Calculated properties

Formula  Symmetry  System  Method  Theoretical band-gap energy [eV]  measured
CaCuLaTe3(010)  P21/m  4.3 Å film  HSE03  2.4  -
SnTi3  Cmcm  -  HSEsol  0.0  -
Cu2GeMgSe4(100)  I-42m  5.7 Å film  HISS  3.3  -
CdS4Zn3  Pm  -  PBE0  3.6  Cd0.25Zn0.75S (alloy, P63mc): band gap 3.2 eV (film, optical absorption)
Hf3S8Ti  R-3m  two-dimensional crystal, 2 layers  HSE06+D3  1.5  -
Hf3Si  -  thin film exposing the (111) face, about 7 Å thick, with Ti for the outermost Hf  HSE06 hybrid DFT  0.0  -
CrNbTe5  P21/m  -  HSE06 hybrid DFT  0.0  -
AlNaSe2(110)  I-42d  4.7 Å film  HSE06 hybrid DFT  3.6  -
AgCu8Pt3  -  thin film exposing the (001) face, about 13 Å thick ({111} on the underlying cubic axes), with Ni for the outermost Cu  HSE06 hybrid DFT  0.0  -
Bi2Cl2SSe  Cm  -  HSE06+D3  2.1  -
AlMg2NaS3Se  Cm  -  DD-PBE0  4.7  -
Al2PAs  Pmn21  (100) surface, 5.9 Å film  MS1  1.5  -
C4HfTa2W  P2/m  -  HISS+SOC  0.0  -
MnTiW2  -  thin film exposing the (110) face, about 9 Å thick, with Hf for the outermost Ti  GGA-PBEsol  0.0  -
AuCaSnY(110)  F-43m  5.2 Å film  DFT-LDA  0.3  -
MgSe2Zn(110)  I-42d  4.1 Å film  HSE06 hybrid DFT  3.8  -
CaSr4Te5(110)  I4/mmm  6.6 Å film  r2SCAN meta-GGA  2.5  -
Ba3Hf2O7  I4/mmm  -  HSE06 hybrid DFT  5.2  -
Pb2SSe  I41/amd  (110) surface, 8.5 Å film  HISS+SOC  1.5  bulk PbS0.5Se0.5 (alloy, Fm-3m): band gap 0.33 eV (300 K)
Mg2STe(110)  I-42d  4.3 Å film  HSE06 hybrid DFT  3.9  -
Y3ScAl4O12  Pm  -  HSE06 hybrid DFT  6.6  -
Ag3Au2Ni4  C2/m  -  PBEsol+DMFT  0.0  -
KRh2P2  I4/mmm  -  GGA-PBEsol  0.0  -
CaCuO2  Cmmm  -  HSE12s+SOC  0.0  CaCuO2 (P4/mmm): band gap 1.5 eV